Ir7Sn4B3 (P63/m): theory against experiment

Volume
- calculated, DFT (r2SCAN): 15.13 Å³/atom
- measured: 14.96 Å³/atom (diffraction)